DFT results

Within GW (G₀W₀@r2SCAN), Cu$_{2}$CdSiS$_{4}$ (Pmn2$_{1}$, no. 31) (+1.5% uniaxial strain along [010]) (remark: doubtful: the differences between the cells may be largely numerical noise or rounding) is found to have a calculated E$_{g}$^dir of 1.910 eV. Experiment gives unstrained Cu2CdSiS4 (Pmn21) an optical gap of 2.52 eV (at an unstated temperature, by diffuse reflectance spectroscopy). Within r2SCAN+D3(BJ), Sr$_{2}$H$_{4}$SeS$_{3}$ (Cm, no. 8) is found to have a unit-cell edge length a of 14.32 angstrom, a length of lattice vector b of 4.672 angstrom, a unit-cell parameter c of 8.089 angstrom, a mass per unit volume of 2.635 g/cm3, an avg. NN distance r$_{NN}$ of 1.695 angstrom and an interaxial angle β in the conventional cell of 124.4 °. Within SevenNet-0 (machine-learned potential), Rb$_{2}$LiIrO$_{6}$ (Fm$\bar{3}$m, no. 225) is found to have a wavenumber of the lowest-lying optical phonon at the Brillouin zone centre (negative if imaginary) of -177.7 1/cm. stannite Cu$_{2}$HgSnS$_{4}$ (-2.4% uniaxial strain along [100]) was studied in MACE-MPA-0 (machine-learned potential) (remark: without LO-TO splitting), where its highest Γ-point phonon frequency equals 317 1/cm. ZrScAg$_{8}$ (P4/m, no. 83) was studied in r2SCAN meta-GGA, where its atomic volume equals 17.8 Å3/atom. CrB-type YSi (Cmcm, no. 63) (-1.6% uniaxial strain along [100]) was studied in PET-OMat-S (machine-learned potential), where its wavenumber of the lowest-lying optical phonon at the Brillouin zone centre (negative if imaginary) equals 145.5 1/cm. ScGaO$_{3}$ (R$\bar{3}$c, no. 167) was studied in MACE-MPA-0+D3(BJ) (machine-learned potential), where its formation energy from the elements equals -2.77 eV atom⁻¹. BeHgS4Zn2 (R3m) (under uniaxial strain of -1.5% in the [1-100] direction) was studied in mBEEF, where its calculated band gap E$_{g}$ equals 1.54 eV. Within SevenNet-l3i5 (machine-learned potential), PbCl$_{2}$ (P2$_{1}$/m, no. 11) (+0.5% biaxial strain in the (100) plane) (remark: without LO-TO splitting) is found to have a highest Γ-point phonon frequency of 180 1/cm. Cu2AlBS4 (I-4) (+0.8% biaxial strain in the (001) plane) was studied in optB86b-vdW, where its calculated band gap E$_{g}$ equals 1.89 eV. Within TM, NiAg (R$\bar{3}$m, no. 166) is found to have an atomic volume of 13.7 Å3/atom. Bi$_{2}$O$_{2}$Se (I4/mmm, no. 139) was studied in r2SCAN meta-GGA, where its atomic volume equals 18.6 Å3/atom. As measured, it has a volume of 18.49 Å³/atom (diffraction).